Within HSE12s, NbAuAl (space group I4mm) is found to have a calculated band gap E$_{g}$ of 0.00 eV.
Ba$_{2}$La$_{2}$O$_{2}$S$_{3}$ (space group C2/m) was studied in DSH+SOC, where its calculated band gap E$_{g}$ equals 3.90 eV.
Within PBEsol, TaPd$_{3}$ (space group Fmmm) is found to have a calculated band gap E$_{g}$ of 0.00 eV.
Within GAM, CrB-type ScSi (space group Cmcm) (-2% uniaxial strain along [010]) is found to have a calculated band gap E$_{g}$ of 0.00 eV. Experiment gives unstrained ScSi (Cmcm) a band gap of 0 eV (metallic, no gap).
AgSnGaF$_{6}$ (space group P312) (on the lattice of NaSnGaF6) was studied in DD-RSH-CAM, where its calculated band gap E$_{g}$ equals 5.81 eV.
CrRu$_{2}$Ga (space group Fm$\bar{3}$m) was studied in HSE06 (remark: doubtful), where its calculated band gap E$_{g}$ equals 0.00 eV.
Within HSE06, Ga$_{3}$Al$_{2}$BP$_{6}$ (space group P3m1) is found to have a calculated band gap E$_{g}$ of 1.50 eV.
Cs$_{2}$Li$_{2}$SeTe (space group P4mm) was studied in MVS, where its calculated band gap E$_{g}$ equals 2.99 eV.
Within HSE06, aluminum orthophosphate (space group P2$_{1}$) (-1.2% biaxial strain in the (001) plane) is found to have a calculated band gap E$_{g}$ of 7.40 eV. Experiment gives unstrained AlPO4 (phase not stated) an optical gap of 8.1 eV.
Y$_{2}$InCu$_{3}$ (space group P4mm) (on the lattice of Y2AgCu3) was studied in HSE06, where its calculated band gap E$_{g}$ equals 0.00 eV.
AgYAl (space group P6$_{3}$/mmc) was studied in HSE06, where its calculated band gap E$_{g}$ equals 0.00 eV.
Within evGW@r2SCAN, γ-GaSe (space group R3m) (+3% shear strain between [11-20] and [1-100]) is found to have a calculated band gap E$_{g}$ of 2.31 eV. In the lab, unstrained GaSe (R3m) shows a band gap of 2.0 eV.
Within r2SCAN+rVV10, PdZn (space group P2$_{1}$3) is found to have a calculated band gap E$_{g}$ of 0.00 eV.
Na2HgSiS4 (space group I-42m) (on the lattice of Na2HgSiSe4) was studied in vdW-DF3-opt2, where its calculated band gap E$_{g}$ equals 0.61 eV.
rutile SnO2 (space group P42/mnm) (-1% biaxial strain in the (110) plane) was studied in HSE06, where its calculated band gap E$_{g}$ equals 3.01 eV. In experiments on SnO2 (P42/mnm), the band gap is 3.6 eV (n-type).
CaMgYZn (space group P4mm) was studied in HSE06, where its calculated band gap E$_{g}$ equals 0.00 eV.
Within HSE06, CaHg$_{2}$Zn$_{2}$Te$_{5}$ (space group R3m) is found to have a calculated band gap E$_{g}$ of 1.02 eV.
Rb4H3Cl (space group Pm-3m) was studied in PBEsol, where its calculated band gap E$_{g}$ equals 2.75 eV.
Within r2SCAN, fergusonite lutetium tantalate (space group C2/c) (-1.5% uniaxial strain along [001], other dimensions held) is found to have a calculated band gap E$_{g}$ of 4.61 eV.
Within PBEsol, AgHg2BSe2S2 (space group Pmn21) is found to have a calculated band gap E$_{g}$ of 0.30 eV.
ScZrBi (space group I4/mmm) was studied in r2SCAN+SOC, where its calculated band gap E$_{g}$ equals 0.00 eV.
BeAl$_{2}$Te$_{3}$Se (space group P1) (+1.5% uniaxial strain along [100]) was studied in HSE06, where its calculated band gap E$_{g}$ equals 2.45 eV.
AgPbCl$_{3}$ (space group Pm) was studied in TASK, where its calculated band gap E$_{g}$ equals 3.99 eV.
Ge6SiC (space group R3m) (-1% uniaxial strain along [0001]) was studied in HSE06, where its calculated band gap E$_{g}$ equals 0.00 eV.